DFT results

β-silicon nitride, -0.5% uniaxial strain along [0001] by SevenNet-l3i5 (machine-learned potential) -> volume per atom 10.6 A^3/atom [experiment: unstrained Si3N4 (P63/m): volume 10.39 Å³/atom (200 K, diffraction)]
L12 Ag3Au in Pm-3m by EAM (force field) -> volume per atom 16.8 A^3/atom
ordered GaP₀.₂As₀.₈ in R3m, +1.5% biaxial strain in the (0001) plane by GFN1-xTB (tight binding) -> volume per atom 24.2 A^3/atom
ordered Sc₀.₈In₀.₂N in C2/m, +0.8% biaxial strain in the (001) plane by PET-MAD-S 1.6 (machine-learned potential) -> volume per atom 11.7 A^3/atom